Simulation summary

LiAlO2 in I41/amd by TPSS => effective mass of electrons 0.43 m_0
NiO (nickel oxide) in F-43m by rigid-ion Morse (force field) => arithmetic mean of the Voigt and Reuss shear moduli 33.75 GPa, E_VRH 93.88 GPa, c11 160.4 GPa, c12 135.0 GPa, c44 63.27 GPa; vs experimental value: NiO (Fm-3m): shear modulus 90.77 GPa (single crystal, 298 K), Young's modulus 231.9 GPa (single crystal, 298 K)
beta-LaSc3B4O12 by SevenNet-l3i5 (machine-learned potential) => ΔE_f -3.06 eV per atom
MgHgSe2 in P3m1 by GGA-PBEsol => lattice parameter a 4.291 Å, c 6.918 Å, ρ 5.762 g/cm^3, mean NN distance 2.601 Å, d_min(Se–first shell) 2.583 Å, longest Se bond length in the first coordination shell 2.659 Å
Ge3SSe2 in Immm by GGA-PBE (remark: without LO-TO splitting) => maximum zone-center phonon frequency (no LO-TO splitting) 177 cm^-1
HfTiN2 in C2/m by r²SCAN+rVV10 (remark: doubtful: it includes the strain energy of another functional's geometry) => ΔE_f -1.96 eV per atom
Fe2CoNi in P4/mmm, +1% biaxial strain in the (001) plane by GGA-PBEsol => density of states N(E) averaged over approximately E_F ± 0.2 eV 1.155 states/eV per atom, Fermi velocity averaged over the Fermi surface 2.525 10⁵ m/s, near-E_F spin polarization -75.04 %, maximum site-projected spin moment 2.673 Bohr magnetons, strain energy per atom 1.029 meV per atom, average in-plane normal stress (+ tensile, − compressive) 1.816 GPa
ZrTaSiGe in Pmn21 by PET-OMat-S (machine-learned potential) => arithmetic mean of the Voigt and Reuss shear moduli 35.18 GPa, E_VRH 94.63 GPa
β-NaFeO2-type zinc germanium nitride by revPBE => volume 11.9 Å³/atom; vs experimental value: volume 11.40 Å³/atom (diffraction)
ilmenite-type magnesium titanate by r²SCAN => min. optical phonon freq. at Γ (imag. as negative) 226.8 cm^-1, average high-frequency dielectric constant 4.384, long-wavelength index of refraction (isotropic average) 2.094, birefringence (n_e − n_o) -0.272; vs experimental value: refractive index 2.19 (geikielite (hexagonal), mean index)
SnGeN2 in I-42d, at 3 GPa by GGA-PBE => density of states N(E) averaged over approximately E_F ± 0.2 eV 0.019 states/eV per atom
Mg2Zn3O5 in Cm, +2.4% biaxial strain in the (001) plane by r²SCAN => longest O bond length in the first coordination shell 1.996 Å, relative change in the (001) interplanar spacing -3.310 %